formula & space group & system & method & remark & result & experiment \\
\hline
In3Ga3SeS2Te3 & P1 & - & r2SCAN+D3(BJ) & - & lowest optical phonon at the zone centre (negative if imaginary) 46.41 cm⁻¹ & - \\
Zn3SSeTe & Cm, monoclinic & - & hybrid DFT (HSE06) & - & calculated band gap 2.12 eV & - \\
tin selenide SnSe$_{2}$ & I$\bar{4}$2d & uniaxial strain ε = -4.5% along [110] & hybrid DFT (HSE06) & - & calculated band gap 2.24 eV & unstrained SnSe2 (phase not stated): band gap = 1.0 eV (single crystal, indirect) \\
Nb3Mo3RuIr & Pmm2 & - & DFT-PBEsol & - & lowest optical phonon at the zone centre (negative if imaginary) 65.67 cm⁻¹ & - \\
RbK2TlCl4 & P2/m & - & DFT-PBEsol & - & mean electron effective mass 0.65 electron masses & - \\
1T-TaSe$_{2}$ & - & - & rVV10 & - & volume 22.8 Å³ per atom & TaSe2 (P63/mmc): volume = 21.58 Å³/atom (diffraction) \\
ordered Cs$_{1.5}$Na$_{1.5}$P & R$\bar{3}$m & - & SCAN0 & - & calculated band gap 1.66 eV & - \\
ScIn3BN5 & R3m & - & hybrid DFT (HSE06) & - & density 5.786 g/cm³; mean distance to the nearest neighbour 1.960 Å; lattice constant a 3.387 Å; lattice constant c 40.76 Å; mean distance from the B site to its 4 nearest neighbours 1.883 Å & - \\
intermetallic Ag$_{3}$Al & I4/mmm & - & SCAN & doubtful: it includes the strain energy of another functional's geometry & formation energy -0.09 eV per atom & - \\
ScCdNi4 & F-43m & - & DFT (LDA) & - & volume 12.6 Å³ per atom & - \\
ordered Mg$_{0.6}$Cd$_{0.4}$O & C2/m & - & DD-r2SCANH & - & calculated smallest direct gap 4.476 eV & - \\
intermetallic HfAuGa & F$\bar{4}$3m & - & LDA (VWN) & - & hole mass (harmonic mean over directions) 0.764 m_e & - \\
silver copper antimonide AgCuSb & F$\bar{4}$3m & -3% isotropic strain within the (001) plane & LDA+SOC & - & density of states within about 0.2 eV of the Fermi level 0.348 states/eV per atom; mean Fermi velocity 9.255 10⁵ m/s & - \\
yttrium magnesium silicide YMg$_{2}$Si$_{2}$ & C2/m & - & DFT-PBEsol & - & density 3.263 g/cm³; mean distance to the nearest neighbour 2.634 Å; lattice constant a 5.849 Å; lattice constant b 5.851 Å; lattice constant c 6.450 Å; β of the conventional cell 116.7 ° & - \\
ordered VZr$_{0.5}$Ti$_{0.5}$N$_{2}$ & Cmmm & - & PET-MAD-S 1.6 (machine-learned potential) & not the ground state & lowest optical phonon at the zone centre (negative if imaginary) -178.1 cm⁻¹ & - \\
beryllium copper gallium telluride Be$_{2}$CuGaTe$_{4}$ & I$\bar{4}$2m & - & PET-OMat-S (machine-learned potential) & - & shear modulus (Hill average) 31.21 GPa; Young's modulus (Hill average) 78.01 GPa; elastic constant C11 79.51 GPa; elastic constant C12 37.86 GPa; elastic constant C13 37.64 GPa; elastic constant C33 82.77 GPa & - \\